Calculated properties

Task: estimate the MACE-MPA-0 (machine-learned potential) result for Fe3Co3Cu4 intermetallic (space group P3m1, #156).
Answer: volume per atom 11.7 Å^3/atom

Q: What does GGA-PBEsol give for Li4NCl (space group R-3m, #166) (-1.5% biaxial strain in the (10-10) plane)?
A: The out-of-plane strain normal to (10-10) is 0.712 %.

Task: estimate the DFT-LDA result for zirconium telluride (ZrTe2) (space group P63mc, #186).
Answer: density of states N(E) averaged over approximately EF ± 0.2 eV 0.369 states/eV per atom

Q: What does PET-OMat-S (machine-learned potential) give for Ni6ZnCd intermetallic (space group P-6m2, #187)?
A: The formation energy from the elements is 0.03 eV per atom.

Task: estimate the r2SCAN meta-GGA result for potassium lanthanum manganese oxide (KLa2MnO5) (space group Immm, #71) (spins 120° spiral).
Answer: magnetization M 0.00 μB per atom

Q: What does PET-OMat-S (machine-learned potential) give for Sc5Ir4Ga intermetallic (space group P4/mmm, #123)?
A: The formation energy from the elements is -0.94 eV per atom.

Q: What does BEEF-vdW give for tantalum molybdenum nitride (TaMoN) (space group P4/nmm, #129)?
A: The formation energy from the elements is -0.71 eV per atom.

Task: estimate the rVV10 result for C10H16N4O4 (space group P21/c, #14) (at 1 GPa).
Answer: theoretical lowest direct bandgap 3.022 eV

Task: estimate the HSE06+D3 result for C10H10Cl2HgN6O2 (space group P-1, #2).
Answer: lattice constant a 3.857 angstrom, b 6.323 angstrom, unit-cell parameter c 14.76 angstrom, crystal density 2.451 g/cm³ and average nearest-neighbor distance 1.265 angstrom
Measurements on C10H10Cl2HgN6O2 (P-1) find a = 3.845, b = 6.417, c = 14.854 Å (single crystal, 298 K, single-crystal X-ray diffraction, on the paper's own axes).

Q: What does r2SCAN meta-GGA give for Sc2SiSe (space group Cmcm, #63)?
A: The density of states N(E) averaged over approximately EF ± 0.2 eV is 0.449 states/eV per atom.

Q: What does PET-OMat-S (machine-learned potential) give for cadmium beryllium mercury selenide (CdBe2HgSe4) (space group I-42m, #121)?
A: The frequency of the lowest Γ-point optical mode (negative values denote imaginary frequencies) is 51.59 cm⁻¹.

Q: What does DD-PBE0 give for SnSi3O6 (space group R3, #146)?
A: The theoretical energy gap is 3.00 eV.